First-principles data

NbMoN2 (11-20) in P63/mmc (4.3 Å film) was studied in PBE, where its density of states within about 0.2 eV of the Fermi level equals 0.591 states/eV per atom.
SnGe4Se2Te3 in Cm was studied in PBEsol, where its formation energy equals -0.2 eV/atom.
Within SCAN, ordered AlAs0.25P0.75 in P-43m is found to have a calculated widest gap near the Fermi level of 1.623 eV and a calculated gap between filled and empty levels of 1.623 eV.
Measurements on In0.5Ga0.5N (alloy, wurtzite, P63mc) find a band gap of 1.75 eV (film, 295 K, optical absorption). ordered In0.5Ga0.5N (010) in Cm (8.4 Å film) was studied in PBE0@PBE, where its calculated smallest direct gap equals 2.413 eV.
LiNiO2 (001) in I41/amd (4.2 Å film) was studied in PBE, where its mean distance to the nearest neighbour equals 1.952 Å, its distance between the film's outermost nuclei equals 2.573 Å and its shortest distance between two atoms equals 1.894 Å.
When bulk SnSe (Pnma) is measured, the smallest direct gap is 1.3 eV. Within HSE06@PBE, a sheet of alpha-SnSe in Pnma (2 layers) is found to have a calculated smallest direct gap of 1.489 eV.
Within r²SCAN+rVV10, ZrPtSb2Br2 in Pm is found to have a density of states within about 0.2 eV of the Fermi level of 0.352 states/eV per atom.
Within r2SCAN, the neutral V_{Ti} defect (site 2 of 2) in ordered Hf0.25Ti0.75Si2 in C222 (36-atom cell) is found to have a mean outward shift of the defect site's first shell of neighbours of -0.031 Å and a largest shift of a host atom of 0.136 Å.